Calculated properties

formula  space group  theory  remark  result  lab value
anglesite (PbSO4)  Pnma, #62  LAK  -  lattice parameter a 8.536 angstrom; lattice constant b 5.454 angstrom; c lattice constant 7.019 angstrom  a = 8.48 Å (synchrotron powder XRD, on the paper's own axes)
ceria (CeO2)  -  LDA  -  highest Γ-point phonon frequency including LO-TO splitting 545 cm⁻¹; LO phonon frequency at Γ 545 cm⁻¹  zone-centre LO phonon 585 cm⁻¹ (fluorite)
zinc-blende GaSb  F-43m, #216  PBE  without LO-TO splitting  top zone-centre optical mode 210 cm⁻¹  highest zone-centre phonon 226 cm⁻¹ (by Raman scattering, on a bulk sample)
Na2Ti3O7  P21/m  PBE+D3  without LO-TO splitting  top zone-centre optical mode 891 cm⁻¹  -
Tl4CdI6  P4/mnc  r2SCAN+rVV10  -  calculated E_g^dir 2.32 eV  band gap 2.8 eV
Na2ZnGe2Se6  I4/mcm, #140  PBEsol  -  cell volume per atom 25.3 Å³/atom  volume 25.62 Å³/atom (293 K, diffraction)
chalcopyrite CuGaSe2  -  B3LYP  -  Debye temp. 281 K  Debye temperature 275 K (chalcopyrite)
alpha-TeO2  -  MS2  -  lattice parameter a 4.839 angstrom; c lattice constant 7.620 angstrom  a = 4.79 Å (α (paratellurite), single crystal)